First-principles data

formula; symmetry; theory; result; experiment
Lu2W2O9; Cmc21; r2SCAN meta-GGA; net magnetization 0.0 μB per atom; -
TlSbS2; R-3; r2SCAN meta-GGA; cell volume per atom 29 Å3/atom; TlSbS2 (P-1): volume 26.66 Å³/atom (diffraction)